First-principles data

With PET-OMat-S (machine-learned potential), we obtain for CdZnW2O8 (space group P2) a bulk modulus of 121 GPa.

Calculations on TaN (space group P63mc) with r²SCAN yield a bulk modulus of 264 GPa. Experiment gives TaN (P-6m2) a bulk modulus of 369 GPa (powder, synchrotron XRD in a diamond anvil cell to 41 GPa).

With rev-vdW-DF2, we obtain for BAs (space group P-6m2) a bulk modulus of 60 GPa. Measurements on BAs (zinc blende, F-43m) find a bulk modulus of 148 GPa.

With PET-OMat-S (machine-learned potential), we obtain for SiGe (space group Cm) a bulk modulus of 72 GPa.

Calculations on Ga3 In4 Sb7 (space group R3m, #160) with PET-OMat-S (machine-learned potential) yield a bulk modulus of 38 GPa.

Calculations on zinc silicon nitride (space group R3m, #160) with r²SCAN yield a bulk modulus of 189 GPa.

Calculations on Ba3ZrRu2O9 (space group P-3m1) with PBE yield a bulk modulus of 160 GPa.

With PBEsol, we obtain for molybdenum monoarsenide (space group I41md, #109) (lattice parameters set to NbAs values) a bulk modulus of 141 GPa.

Calculations on Cu1 Ni7 (space group Fm-3m, #225) with EAM (force field) yield a bulk modulus of 175 GPa.

Calculations on Ag1 Pb3 (space group Pm-3m, #221) with MACE-MPA-0 (machine-learned potential) yield a bulk modulus of 41 GPa.

Calculations on ordered Mg0.5Zn0.5TiO3 (space group Cm, #8) with rigid-ion Morse (force field) (remark: doubtful: it relaxed to a cell whose proportions differ from the given one's by over 8%) yield a bulk modulus of 97 GPa.

Calculations on wurtzite mercuric sulfide (space group P63mc, #186) with PBE yield a bulk modulus of 50 GPa. As measured, HgS (cinnabar, P3121) has a bulk modulus of 19.4 GPa (diamond-anvil powder XRD).

Calculations on rock-salt YN (space group Fm-3m) with r²SCAN yield a bulk modulus of 170 GPa.

Calculations on GaAlSb2 (space group P-4m2) with CHGNet 0.3.0 (machine-learned potential) yield a bulk modulus of 42 GPa.

With PBE, we obtain for C2 Hf1 Si1 (space group P-4m2, #115) a bulk modulus of 174 GPa.

Calculations on RbYCr2O6 (space group P4/mmm) with PET-OMat-S (machine-learned potential) yield a bulk modulus of 150 GPa.

Calculations on hexagonal close-packed sodium with PBEsol yield a bulk modulus of 8 GPa. Experimentally, Na (Im-3m) has a bulk modulus of 6.42 GPa.

Calculations on Co2 Ru1 Si6 (space group Immm, #71) with PET-OMat-S (machine-learned potential) yield a bulk modulus of 170 GPa.

With optB88-vdW, we obtain for rock-salt ZrN (space group Fm-3m) a bulk modulus of 254 GPa. As measured, it has a bulk modulus of 216 GPa (single crystal, from measured single-crystal elastic constants).

Calculations on CdHgSe2 (space group P-4m2) with PET-MAD-S 1.6 (machine-learned potential) yield a bulk modulus of 47 GPa.

Calculations on Al2 Ga1 N4 Y1 (space group P-42m, #111) with PET-OMAD-S (machine-learned potential) yield a bulk modulus of 163 GPa.

With r²SCAN, we obtain for As1 Te1 Th1 (space group P4/nmm, #129) a bulk modulus of 78 GPa.

With LDA, we obtain for S2 Se1 Sn3 (space group P-3m1, #164) a bulk modulus of 63 GPa.

With PBEsol, we obtain for C15 CaAl2 a bulk modulus of 59 GPa. In experiments on it, the bulk modulus is 47 GPa.

With PBE, we obtain for Li2TaPO6 (space group P4/m) a bulk modulus of 181 GPa.

With PBE, we obtain for cuprous sulfide (space group Pn-3m, #224) (remark: doubtful) a bulk modulus of 67 GPa.

With PET-OMAD-S (machine-learned potential), we obtain for Ge1 N4 Si1 Sn1 (space group Cm, #8) a bulk modulus of 231 GPa.

With PET-OMat-S (machine-learned potential), we obtain for WMoRu5Ir (space group Amm2) a bulk modulus of 278 GPa.

Calculations on Lu2 O7 Pb2 (space group C2/m, #12) with PBEsol yield a bulk modulus of 97 GPa.

With PET-OMat-S (machine-learned potential), we obtain for TiW4 (space group R-3m) a bulk modulus of 252 GPa.

With PET-MAD-S 1.6 (machine-learned potential), we obtain for N4 P1 Sc5 (space group I4/m, #87) a bulk modulus of 159 GPa.

With MACE-MPA-0 (machine-learned potential), we obtain for L21-TiNi2Al a bulk modulus of 156 GPa.